{"compound": "RuCo4Si10", "space_group": "R-3m, no. 166", "system": "uniaxial strain ε = +1.5% along [0001]", "method": "PBE", "density of states within about 0.4 eV of the Fermi level [states/eV per atom]": 0.364, "energy relative to the unstrained cell [meV/atom]": 1.580, "uniaxial stress, positive in tension [GPa]": 2.581}
{"compound": "WZrTi2Si8", "space_group": "Amm2, no. 38", "method": "LDA", "density of states within about 0.4 eV of the Fermi level [states/eV per atom]": 0.410}
{"compound": "Ru5Rh", "space_group": "Pmm2, no. 25", "method": "r2SCAN+SOC", "density of states within about 0.4 eV of the Fermi level [states/eV per atom]": 0.881}
{"compound": "Cr5B2Si", "space_group": "I4/mcm, no. 140", "method": "LAK", "density of states within about 0.4 eV of the Fermi level [states/eV per atom]": 0.861}
{"compound": "Hf2TiWO8", "space_group": "Pmmm", "system": "+0.8% uniaxial strain along [100]", "method": "PBEsol", "density of states within about 0.4 eV of the Fermi level [states/eV per atom]": 0.372, "spin polarisation near the Fermi level [%]": 22.79, "largest spin moment on one atom [μB]": 0.589, "energy relative to the unstrained cell [meV/atom]": 0.706, "uniaxial stress, positive in tension [GPa]": 2.636}
{"compound": "HfMo2N3", "space_group": "P63/mmc", "method": "RPBE", "density of states within about 0.4 eV of the Fermi level [states/eV per atom]": 0.335}
{"compound": "Ta2WNbSe8", "space_group": "P3m1, no. 156", "method": "r2SCAN", "remark": "doubtful", "density of states within about 0.4 eV of the Fermi level [states/eV per atom]": 0.510}
{"compound": "HfVN2", "space_group": "Pmma, no. 51", "system": "67% unlike-species pairs, Pmm2 ordering", "method": "PBE", "density of states within about 0.4 eV of the Fermi level [states/eV per atom]": 0.526, "spin polarisation near the Fermi level [%]": 4.58, "largest spin moment on one atom [μB]": 0.522, "energy relative to the P-6m2 order [meV/atom]": -35.73}
{"compound": "NbSSe", "space_group": "P-3m1", "system": "P-3m1 order with 10% unlike pairs", "method": "GFN1-xTB (tight binding)", "density of states within about 0.4 eV of the Fermi level [states/eV per atom]": 1.022, "energy relative to the P-6m2 order with 30% unlike pairs [meV/atom]": 43.18}
{"compound": "B35 iron monogermanide", "system": "FM state", "experiment": "FeGe (P6/mmm): ordered moment 1.7 μB (for Fe, roughly)", "method": "PBE", "density of states within about 0.4 eV of the Fermi level [states/eV per atom]": 0.808, "spin polarisation near the Fermi level [%]": -52.75, "largest spin moment on one atom [μB]": 1.369}
{"compound": "Ba2SrNb3O9", "space_group": "P-3m1, no. 164", "method": "PBE", "density of states within about 0.4 eV of the Fermi level [states/eV per atom]": 0.256}
{"compound": "MnFePtNi", "space_group": "Pmmm, no. 47", "method": "SCAN", "density of states within about 0.4 eV of the Fermi level [states/eV per atom]": 0.611, "largest spin moment on one atom [μB]": 3.656}